| compound | symmetry | system | theory | volume [Å³ per atom] | experiment |
|---|---|---|---|---|---|
| trechmannite (AgAsS₂) | - | (0001) plane strained biaxially by -1% | PBEsol | 20.5 | unstrained AgAsS2 (R-3): volume = 21.44 Å³/atom (diffraction) |
| AlGa₂In₃P₆ | Cm | -1% uniaxial deformation along [100] | PET-MAD-S 1.6+D3(BJ) (machine-learned potential) | 22.5 | - |
| C15 ZrV2 | Fd-3m | +2.4% biaxial strain in the (001) plane | r2SCAN | 16.5 | unstrained ZrV2 (Fd-3m): volume = 17.09 Å³/atom (diffraction) |
| GaIn₃P₄ | P4̄3m | - | MACE-MPA-0+D3(BJ) (machine-learned potential) | 24.5 | - |
| AgKBr₂ | P3̄m1 | - | PET-MAD-S 1.6 (machine-learned potential) | 29.3 | - |
| ZrHfSi₂O₈ | I4̄m2 | +3% uniaxial deformation along [001] | PBE | 11.2 | - |
| Au₂Pt₃Ag | C2 | - | EAM (force field) | 15.6 | - |
| PbGe | P6₃mc | (112̄0) plane strained biaxially by +0.75% | r2SCAN | 32.1 | - |